Simulation summary

With PBE, we obtain for CoNi3V8 (Pm-3m) a formation energy of 0.43 eV per atom. With PBEsol, we obtain for Sr2ZrTiO6 (Pmm2) a volume of 13.1 Å³ per atom. With PBE, we obtain for AlTaO4 (P-4m2) a lowest optical phonon at the zone centre (negative if imaginary) of 64.41 cm⁻¹. Calculations on Mn2PtPd (Pmmm) (under uniaxial strain of +2.4% in the [100] direction) with PBEsol (remark: doubtful: the run may have ended in a false, metastable or unconverged electronic or spin state) yield a density of states within about 0.4 eV of the Fermi level of 0.529 states/eV per atom. Calculations on ZrOSe (F-43m) with PBEsol (remark: without LO-TO splitting) yield a highest zone-center phonon of 263 cm⁻¹. Calculations on Sn2S3Se (P3m1) (+1.5% (11-20) biaxial strain) with PBE+D3(BJ) yield an energy relative to the unstrained cell of 2.493 meV/atom and a mean in-plane stress, positive in tension of 1.133 GPa. Calculations on Ruddlesden-Popper Sr3Mo2O7 (+2% (001) biaxial strain) with PBE yield a strain normal to the (001) plane of -1.381 %. Calculations on Cd2ZnSe3 (P3m1) (+0.75% biaxial strain in the (11-20) plane) with PBEsol yield an electron effective mass of 0.06 electron masses. With r²SCAN, we obtain for WMo2N3 (Cmc21) (-0.75% (001) biaxial strain) a lattice constant a of 2.823 Å, a lattice constant b of 14.70 Å, a lattice constant c of 5.747 Å, a density of 11.63 g/cm³, a mean distance to the nearest neighbour of 2.161 Å and a shortest distance from Mo to its first shell of neighbours of 2.168 Å. Calculations on Sn2WSiO8 (R3m) with PET-MAD-S 1.6 (machine-learned potential) yield a lowest optical phonon at the zone centre (negative if imaginary) of -117.6 cm⁻¹. Calculations on MgNiH2 (P4/mmm) (+2% (001) biaxial strain) with PBEsol (remark: doubtful) yield an energy relative to the unstrained cell of 4.915 meV/atom and a mean in-plane stress, positive in tension of 5.054 GPa. With PBEsol, we obtain for KSrFe4As4 (C2/m) (under uniaxial strain of +0.5% in the [001] direction) a calculated band gap of 0.00 eV. Calculations on YVCoAu (Amm2) (pressure: 5 GPa) with SevenNet-0 (machine-learned potential) yield a volume of 18.0 Å³ per atom. With PBEsol, we obtain for NbMoCN (Pmm2) a calculated band gap of 0.00 eV. Calculations on HfNbTi2O8 (Cmm2) with HSE06 yield a magnetic moment of 0.08 μB per atom. Calculations on Cs2TlInF6 (Fm-3m) with PBE0 yield a calculated band gap of 5.84 eV. Calculations on K2WAgF6 (Fm-3m) with SCAN (remark: doubtful: a missing or small moment may come from starting with too little spin, or none) yield a density of states within about 0.2 eV of the Fermi level of 1.717 states/eV per atom. Calculations on HfNbN2 (P-3m1) with PBE yield a calculated band gap of 0.00 eV. With r²SCAN, we obtain for NbGe2Sb (R3m) a density of 7.214 g/cm³, a mean distance to the nearest neighbour of 2.645 Å, a lattice constant a of 3.715 Å, a lattice constant c of 20.80 Å and a mean distance from the Nb site to its 7 nearest neighbours of 2.773 Å. With HSE06@PBE, we obtain for In4Se3S (P3m1) (-1% uniaxial strain along [1-100]) a calculated band gap of 1.09 eV. Calculations on YAlO3 (R-3c) (ε_biax = +1.5% in the (0001) plane, all other strains zero) with PW91 yield a calculated smallest direct gap of 4.920 eV. With PBE, we obtain for Ge2SbInS5 (P3m1) an electron effective mass of 0.45 electron masses. Calculations on MoReS2Se2 (P3m1) with r²SCAN+rVV10 (remark: doubtful: it includes the strain energy of another functional's geometry) yield a formation energy of -0.57 eV per atom. With PBE, we obtain for V2WMoSe8 (P-6m2) (on the lattice of V2WMoS8) a magnetic moment of 0.12 μB per atom. Calculations on SnSi2C3 (Imm2) with PBEsol yield an electron effective mass of 0.29 electron masses. Calculations on Ta2MoCo9 (R3m) (ε_biax = +1.6% in the (0001) plane, all other strains zero) with PBEsol yield a mean distance to the nearest neighbour of 2.473 Å, a shortest distance from Co to its first shell of neighbours of 2.415 Å and a longest distance from Co to its first shell of neighbours of 2.733 Å. Calculations on TiBi2AlO6 (R3) with MACE-MPA-0 (machine-learned potential) yield a lowest optical phonon at the zone centre (negative if imaginary) of 72.34 cm⁻¹. With PBEsol, we obtain for Ga3AlP3As (R3m) (+3% (0001) biaxial strain) a calculated band gap of 0.78 eV. With r²SCAN, we obtain for Al2InGa3As6 (P31m) (+1.6% (0001) biaxial strain) (remark: without LO-TO splitting) a highest zone-center phonon of 351 cm⁻¹. Calculations on BaSe3 (P-421m) (+0.75% (001) biaxial strain) with r²SCAN yield a calculated band gap of 1.31 eV. When unstrained BaSe3 (P-421m) is measured, the band gap is 1.6 eV (powder, optical absorption edge). Calculations on clausthalite (PbSe) with MS2 yield a Poisson's ratio (Hill average) of 0.266, a longitudinal speed of sound in a polycrystal of 3.380 km/s, a transverse speed of sound in a polycrystal of 1.909 km/s and an elastic Debye temperature of 206.7 K. As measured, it has a Poisson's ratio of 0.29 (rock salt, ultrasonic sound velocity), a longitudinal speed of sound of 3220 m/s (NaCl type), a transverse speed of sound of 1750 m/s (300 K, ultrasonic pulse-echo) and a Debye temperature of 138 K (200 K, calorimetric). Calculations on K4BePAs (R3m) (+3.38% shear, axes [1-100] and [0001]) with GLLB-SC yield a calculated band gap of 3.21 eV.